Calculated properties

CaHf₅Pd intermetallic (P4/nmm) by r2SCAN meta-GGA → mean atomic volume 23.1 Å³ per atom
silver niobium oxide (Ag₂NbO₃) (C2/m) by r2SCAN meta-GGA → mean atomic volume 15.1 Å³ per atom
titanium palladium selenide (TiPd₅Se) (P4/mmm) by r2SCAN meta-GGA → mean atomic volume 16.2 Å³ per atom
cobalt tantalum oxide (CoTa₂O₆) (P4₂/mnm) by r²SCAN+U → mean atomic volume 11.5 Å³ per atom [observed: volume = 11.43 Å³/atom (diffraction)]
TcAu₂Tl₅ intermetallic (P2₁/m) by r2SCAN meta-GGA → mean atomic volume 25.8 Å³ per atom
ScTi3Co3Pd9 (R-3m) by r2SCAN meta-GGA → mean atomic volume 14.3 Å³ per atom
hafnium zirconium nitride (Hf₂ZrN₄) (C2/m) by r2SCAN meta-GGA → mean atomic volume 13.3 Å³ per atom
gallium titanium oxide (Ga₂TiO₂) (P2₁2₁2) by r2SCAN meta-GGA → mean atomic volume 15.4 Å³ per atom
BiAuO(SO₄) (Pbca) by r²SCAN+rVV10 → mean atomic volume 15.7 Å³ per atom
molybdenum germanide (Mo₉Ge) (P4₂/mmc) by r2SCAN meta-GGA → mean atomic volume 15.6 Å³ per atom
Ag₂TaSbO₆ (C2/m) by r²SCAN+rVV10 → mean atomic volume 11.8 Å³ per atom
LaAlGeS5 (P21/c) by r²SCAN+rVV10 → mean atomic volume 23.8 Å³ per atom
zinc niobium fluoride (ZnNbF₆) (P2₁/c) by r2SCAN meta-GGA → mean atomic volume 11.2 Å³ per atom
hafnium zirconium tin oxide (HfZrSnO₅) (P2₁/c) by r²SCAN+rVV10 → mean atomic volume 13.4 Å³ per atom
BP3N6 (C2) by r2SCAN meta-GGA → mean atomic volume 9.7 Å³ per atom
Ti6Fe4GeC6As (Pmm2) by r2SCAN meta-GGA → mean atomic volume 11.1 Å³ per atom
Bi2CuCoO6 (P21/m) by HSE06+D3 → mean atomic volume 12.9 Å³ per atom
Rh₂SiSe₅ (P2/m) by r2SCAN meta-GGA → mean atomic volume 21.7 Å³ per atom
barium aluminum germanide (BaAl₂Ge) (Pm) by r2SCAN meta-GGA → mean atomic volume 25.0 Å³ per atom
La₂FeGa₆ intermetallic (Fm3̄m) by r2SCAN meta-GGA → mean atomic volume 20.0 Å³ per atom
Sc5Ge2 (C2/c) by r2SCAN meta-GGA → mean atomic volume 21.8 Å³ per atom
Ge₃As₆S (C2/m) by r²SCAN+rVV10 → mean atomic volume 23.9 Å³ per atom
Sn₂SiO₆ (P2₁) by r²SCAN+rVV10 → mean atomic volume 11.9 Å³ per atom
copper cobalt gold selenide (CuCoAuSe₃) (P3̄m1) by r²SCAN+rVV10 → mean atomic volume 19.4 Å³ per atom
barium silver manganese oxide (BaAg₂MnO₆) (Pnma) by r2SCAN meta-GGA → mean atomic volume 15.3 Å³ per atom
cobalt gold oxide (Co₃AuO₆) (C2/m) by r²SCAN+U → mean atomic volume 10.7 Å³ per atom
SmSF (Cmme) by r²SCAN+rVV10 → mean atomic volume 22.8 Å³ per atom [observed: SmSF (P4/nmm): volume = 17.18 Å³/atom (diffraction)]
LaScGe2 (Pnma), no spin by r2SCAN meta-GGA → mean atomic volume 23.4 Å³ per atom
europium copper selenide (Eu₃Cu₂Se₄) (C2/c) by r2SCAN meta-GGA → mean atomic volume 24.5 Å³ per atom
tantalum copper boride (Ta₂CuB₂) (P4/mbm) by r2SCAN meta-GGA → mean atomic volume 11.3 Å³ per atom
Ni2Cr2Se5 (C2/m) by r²SCAN+rVV10 → mean atomic volume 18.5 Å³ per atom
lutetium oxide (Lu₄O₅) (P6₃/mmc) by r2SCAN meta-GGA → mean atomic volume 15.4 Å³ per atom